## cubic BaZrO3 (Pm-3m), at 9 GPa
SevenNet-0 (machine-learned potential) results
volume: 14.6 Å³ per atom
experimental value: BaZrO3 (Pm-3m) at ambient pressure: volume = 14.73 Å³/atom (diffraction)

## CaNaP (P-62m)
DFT (PBEsol) results
remark: without LO-TO splitting
top optical phonon: 292 cm⁻¹

## GaScMg3O6 (R3m)
DFT (PBEsol) results
volume: 11.5 Å³ per atom

## clinopyroxene MgGeO3 (C2/c), at 6 GPa
TPSS results
mean electron mass: 0.34 electron masses